Simulation summary

trigonal Ti2MoCN2 [P-3m1], uniaxially strained by +2.4% along [1-100] by r2SCAN meta-GGA => DOS within ~0.4 eV of EF 0.396 states/eV per atom, ΔE vs. the undeformed cell 7.119 meV atom⁻¹, uniaxial stress (tension positive) 9.804 GPa
SmO [F-43m], at 12 GPa by r2SCAN meta-GGA (remark: doubtful: it includes the strain energy of another functional's geometry) => H − HB1 442.4 meV atom⁻¹
rhombohedral AlInO3 [R3c], (0001) in-plane biaxial strain of +0.8% by DFT (PBEsol) => ΔE vs. the undeformed cell 1.707 meV atom⁻¹, average of the two in-plane principal stresses (tension taken as positive) 3.608 GPa
cubic ordered NaBr0.75Cl0.25 [Pm-3m] by revPBE => hole eff. mass (directional harmonic avg.) 1.164 m0
monoclinic CoPd2NiGe4 [Pm], at 12 gigapascals by DFT-LDA => DOS within ~0.2 eV of EF 0.285 states/eV per atom
monoclinic CuIn4 [C2/m] by PET-MAD-S 1.6 (machine-learned potential) (remark: doubtful: it relaxed to a cell whose proportions differ from the given one's by over 8%) => compression modulus 47 GPa
hexagonal YAgO2 [P63/mmc], +3.6% biaxial strain parallel to (0001), zero out-of-plane strain by HSE06@PBE => theoretical smallest direct gap 4.069 eV
tetragonal LiAu2Sb2 [I4/mmm] by DFT (PBE) => DOS within ~0.2 eV of EF 0.281 states/eV per atom
tellurium-I, (0001) in-plane biaxial strain of -1.6% by PET-MAD-S 1.6+D3(BJ) (machine-learned potential) => average volume per atom 34 Å^3/atom [experiment: unstrained Te (P3121): volume = 33.99 Å³/atom (diffraction)]
rhombohedral ScIn3O6 [R32], ordered R32 structure with 38% unlike-atom pairs by SevenNet-l3i5+D3(BJ) (machine-learned potential) => average volume per atom 13 Å^3/atom
monoclinic TaNb3As2P2 [Cm] by DFT (PBE) => average volume per atom 17 Å^3/atom
L11 PtCu [R-3m], at 12 gigapascals by DFT (PBE) => average volume per atom 13 Å^3/atom
cubic Zr6NiZn [Pm-3], uniaxially strained by +1.6% along [111] by rSCAN => DOS within ~0.2 eV of EF 1.192 states/eV per atom
orthorhombic CsO3Cl [Pnma] by MACE-MPA-0 (machine-learned potential) => formation enthalpy -0.9 eV/atom [experiment: CsO3Cl (R3m): formation enthalpy = -395.8 kJ/mol (single crystal, 298 K)]
6H-silicon carbide [P63mc], initial symmetry P63mc, configuration 2 by r2SCAN+D3(BJ) (remark: doubtful: it includes the strain energy of another functional's geometry) => formation enthalpy -0.4 eV/atom [experiment: formation enthalpy = -65.2 kJ/mol (6H, 298 K)]
trigonal VMoCl6 [P-31m], in the VMoBr6 lattice by RPBE => net magnetization 0.6 μB/atom
orthorhombic BST50 [Imm2], (001) in-plane biaxial strain of +0.75% by DFT (PBEsol) => unit-cell parameter a 5.622 Å, lattice parameter b 7.902 Å, lattice parameter c 5.572 Å, volumetric mass density 5.590 g/cm^3, average distance from each atom to its closest neighbor 2.063 Å, distance from barium to the closest atom in its first coordination shell 2.726 Å
trigonal ScGa2AlN4 [P3m1] by DFT (PBEsol) => hole eff. mass (directional harmonic avg.) 0.783 m0
Ti5VO10 [Amm2], +3% biaxial strain in the (001) plane, other dimensions held by DFT (PBEsol) => average distance from each atom to its closest neighbor 1.955 Å, distance from vanadium to the closest atom in its first coordination shell 1.973 Å, d_max from V to its first coordination shell 2.158 Å
rhombohedral FeZnTe2 [R3m] by r2SCAN meta-GGA (remark: not the ground state) => total density of states (TDOS) at EF 1.476 states/eV per atom, Fermi velocity averaged over the Fermi surface 1.240 10⁵ m/s, spin polarisation near the Fermi level -85.28 %, largest local magnetic moment (spin contribution) 3.188 Bohr magnetons
YAuS2O8 [Amm2] by MACE-MPA-0 (machine-learned potential) => average volume per atom 15 Å^3/atom
rhombohedral Ca2HgGa2O6 [R-3m] by PBE+D3 (remark: doubtful) => hole eff. mass (directional harmonic avg.) 1.316 m0
hexagonal Ag3Cu2In [P-6m2], (0001) in-plane biaxial strain of -1.5% by DFT (PBE) => average of the two in-plane principal stresses (tension taken as positive) -2.701 GPa
tetragonal Lu2CoAl8 [P4/mmm] by DFT (PBEsol) => DOS within ~0.4 eV of EF 0.318 states/eV per atom